When ordered Si₂.₅Ge₀.₅N₄ [Pm] is calculated with GFN1-xTB (tight binding), the calculated largest energy gap near the Fermi level is 3.913 eV and the calculated occupied-unoccupied gap is 3.913 eV.
We ran r²SCAN on neutral Si on the Ge site (6-fold site) in GeSi₂N₄ [R3m] (cell size N_atoms = 28) and found that its calculated largest energy gap near the Fermi level is 3.384 eV and its calculated occupied-unoccupied gap is 3.384 eV.
When neutral O in an interstitial position in ordered Ga₀.₂₅Al₀.₇₅N [Pm] (cell size N_atoms = 32) is calculated with HSE06@PBE, the calculated largest energy gap near the Fermi level is 4.787 eV and the calculated occupied-unoccupied gap is 4.787 eV. When Ga0.25Al0.75N (alloy, P63mc) is measured, the band gap is 5.2 eV (film, doped, 295 K, photoluminescence).
When Al₂CS [R3m] is calculated with HSE06, the calculated largest energy gap near the Fermi level is 1.707 eV and the calculated occupied-unoccupied gap is 1.707 eV.
We ran PBE0 on rutile TiO₂ [P4₂/mnm] and found that its calculated largest energy gap near the Fermi level is 4.083 eV and its calculated occupied-unoccupied gap is 4.083 eV. In experiments on TiO2 (P42/mnm), the band gap is 3.0 eV (rutile).
We ran PBE on ordered Ba₀.₅Sr₀.₅TiO₃ [R3m] and found that its calculated largest energy gap near the Fermi level is 2.354 eV and its calculated occupied-unoccupied gap is 2.354 eV. Experiment gives Ba0.5Sr0.5TiO3 (alloy, Pm-3m) an optical gap of 3.2 eV (film, spin-coated at 8000 rpm on Si, annealed at 850 C, Tauc plot from reflectance).
When ordered Hg₀.₅Zn₀.₅S [Cm] is calculated with revPBE+D3(BJ), the calculated largest energy gap near the Fermi level is 0.541 eV and the calculated occupied-unoccupied gap is 0.541 eV.
When W2S3Se [P3m1] is calculated with HSE03, the calculated largest energy gap near the Fermi level is 1.236 eV and the calculated occupied-unoccupied gap is 1.236 eV.